Calculated properties

We ran r2SCAN+SOC on the Ga_Al defect in rhombohedral Al2Mo5Ti (R-3m) (sublattice concentration 1/8) and found that its DOS within ~0.4 eV of EF is 1.065 states/eV per atom.
We ran r2SCAN on the (010) surface of Rh2B (Pnma) (7.5 Å film) and found that its γ_surf is 2.04 J/m².
When hexagonal Ga2Y (P6/mmm) is calculated with SevenNet-0 (machine-learned potential), the shear modulus (VRH average) is 21.08 GPa, the Young's modulus (Voigt–Reuss–Hill average) is 57.90 GPa, the second-order elastic constant C11 is 128.8 GPa, the second-order elastic constant C12 is 84.49 GPa, the second-order elastic constant C13 is 52.02 GPa and the second-order elastic constant C33 is 84.73 GPa.
We ran r2SCAN+SOC on the (10-10) facet of trigonal AgCu2Pd3 (P-3m1) (4.7 Å thin film) (remark: doubtful: it includes the strain energy of another functional's geometry) and found that its γ_surf is 1.66 J/m².
When the neutral V_N defect in cubic BiN2SbSr6 (Fm-3m) (30-atom supercell) is calculated with r2SCAN, the calculated largest gap near EF is 0.468 eV and the calculated HOMO-LUMO energy gap ΔEHL is 0.000 eV.
When the (010) facet of monoclinic O4PtRu (P21/c) (4.5 Å thin film) is calculated with LDA (remark: doubtful: it includes the strain energy of another functional's geometry), the γ_surf is 2.03 J/m².
We ran PET-OMAD-S (machine-learned potential) on HfZrNb3MoN6 (Amm2) and found that its bulk modulus K is 278 GPa.
We ran vdW-DF-cx on the (100) facet of tetragonal RuSn2 (I4/mcm) (15.9 Å thin film) and found that its work function φ is 4.39 eV.
When the (100) facet of tetragonal F6NaPdTl2 (I4/mmm) (8.9 Å thin film) is calculated with HSE06 (remark: doubtful: it includes the strain energy of another functional's geometry), the γ_surf is 0.28 J/m².
When monoclinic La4Pd2Sn5 (C2/m) is calculated with r2SCAN+SOC, the DOS within ~0.4 eV of EF is 0.470 states/eV per atom.
We ran HISS+SOC on the (001) facet of orthorhombic Ag2GeS4Sr (I222) (11.4 Å thin film) and found that its calculated Eg is 2.56 eV. Experiment gives bulk Ag2GeS4Sr (tetragonal Ag2BaGeS4 type, I-42m) a band gap of 1.73 eV (powder, diffuse reflectance).
We ran vdW-DF-cx on cubic KNa2Sb (Fm-3m) (remark: doubtful: it includes the strain energy of another functional's geometry) and found that its formation energy from the elements is -0.51 eV per atom.
We ran MS0 on the neutral N_i defect in cubic S8Sc6Zr (Fm-3m) (30-atom supercell) and found that its DOS within ~0.4 eV of EF is 0.401 states/eV per atom.
When the (11-20) facet of rhombohedral CdInPSe (R3m) (6.3 Å thin film) is calculated with r2SCAN+D4, the γ_surf is 0.66 J/m².
When the (010) facet of orthorhombic NiRu4 (Immm) (7.4 Å thin film) is calculated with r2SCAN, the calculated Eg is 0.00 eV.
When a neutral Ge-on-Ta antisite (14-fold site) in Hf2Ta3Ge4 (P21/c) (36-atom cell, from the pure elements) is calculated with r2SCAN, the formation energy is 4.16 eV.
When the Mn_Co defect in tetragonal Co2IrNi (P4/mmm) (doped with 25% manganese) is calculated with HSE06, the DOS within ~0.4 eV of EF is 0.378 states/eV per atom, the spin polarization near the Fermi level is -37.59 %, the total magnetic moment per cell is 14.03 μ_B and the largest single-site spin moment (m_max) is 4.182 μ_B.
We ran N12 on the Ru_Ni defect in monoclinic Co7Hf3Ni2 (C2/m) (sublattice concentration 1/6) and found that its DOS within ~0.4 eV of EF is 1.317 states/eV per atom, its spin polarization near the Fermi level is -23.08 %, its total magnetic moment per cell is 13.95 μ_B and its largest single-site spin moment (m_max) is 0.795 μ_B.
When tetragonal NbNi2Zn3 (P4/mmm) is calculated with PET-OMat-S (machine-learned potential), the bulk modulus K is 145 GPa.
We ran HSE06 on a neutral Cd vacancy (site 1 of 3) in Cd3Zn4O7 (Cm) (28-atom cell) (remark: doubtful) and found that its calculated largest gap near EF is 0.543 eV.
We ran mBEEF on the Te_Se defect in α-BiClO3Se (sublattice concentration 1/4) (remark: doubtful: it includes the strain energy of another functional's geometry) and found that its substitutional energy is -0.76 eV.
We ran PBEsol on the (110) facet of pyrite-type MgO2 (6.8 Å thin film) and found that its electron affinity (EA) is 2.67 eV.
When tetragonal I5K2Mn (I4mm) is calculated with PBEsol, the formation energy from the elements is -1.06 eV per atom.
When the (101) surface of Nb2Si (I4/mcm) (3.9 Å film) is calculated with PBEsol, the DOS within ~0.2 eV of EF is 0.907 states/eV per atom.